Simulation summary

| Compound | Symmetry | System | Functional | Remark | Magnetic moment per atom [μB per atom] | lab value |
|---|---|---|---|---|---|---|
| MnFeZrGe2 | I-4m2, tetragonal | pressurized to 1.5 GPa | mTASK | - | 1.1 | - |
| RbCrSnSe4 | P1, triclinic | P1 ordering, 67% unlike pairs | optB88-vdW | - | 0.4 | - |
| americium tribromide | P6_3/m, hexagonal | - | PBEsol+SOC | - | 1.4 | - |
| LaCo2Ga | P63/mmc | on the lattice of LaPd2Ga | GGA-PBEsol | - | 0.3 | - |
| Np2Ni2In | P4/mbm, tetragonal | under uniaxial strain of +1.2% in the [110] direction | GGA-PBEsol | not the ground state | 1.4 | - |
| UCo6Ge6 | P6/mmm | +0.8% uniaxial strain along [11-20] | GGA-PBEsol | doubtful | 0.2 | - |
| L12 CrPd3 | Pm-3m, cubic | - | mBEEF | - | 0.0 | - |
| ErMg2La | Fm-3m | - | GGA-PBEsol | - | 0.6 | - |
| barium manganese arsenide | I4/mmm, tetragonal | (100)-plane biaxial strain: +2% | GGA-PBEsol | - | 0.0 | - |
| B27 iron monoboride | - | - | PBEsol+SOC | - | 0.6 | saturation moment per atom 0.55 μB (beta-FeB type, 4 K, magnetometry) |
| Heusler Co2MnGa | Fm-3m, cubic | +3.6% biaxial strain parallel to (001), zero out-of-plane strain | WC | - | 1.0 | unstrained Co2MnGa (L21 full Heusler (Cu2MnAl type), Fm-3m): saturation moment per atom 1.012 μB (magnetometry) |
| MnZnF4 | C2/c, monoclinic | - | r2SCAN50 | - | 0.8 | - |